DFT (r2SCAN) gives K$_3$RbHgP$_2$ [R3m] a volume of 37 Å³/atom.
DFT (r2SCAN) predicts that Ru$_2$NiCuAl$_2$ [P4mm] (-0.5% uniaxial strain along [100]) has a volume of 13 Å³/atom.
MACE-MPA-0 (machine-learned potential) gives EuPd3B [Pm-3m] a volume of 17 Å³/atom. As measured, it has a volume of 14.78 Å³/atom (diffraction).
DFT (r2SCAN) predicts that V$_2$Cr$_2$Al$_5$ [Immm] (-1% biaxial strain in the (001) plane) has a volume of 15 Å³/atom.
PET-OMat-S (machine-learned potential) predicts that Fe$_5$Al$_6$ [Immm] (+0.5% biaxial strain in the (010) plane) has a volume of 13 Å³/atom.
DFT (PBEsol) gives Sc$_4$ZrSe [C2/c] a volume of 23 Å³/atom.
DFT (r2SCAN) predicts that Ti$_2$CoPt$_2$Si$_4$ [P-3m1] has a volume of 16 Å³/atom.
hybrid DFT (HSE06) predicts that Sc$_3$Pd$_2$Cu [P-3m1] has a volume of 18 Å³/atom.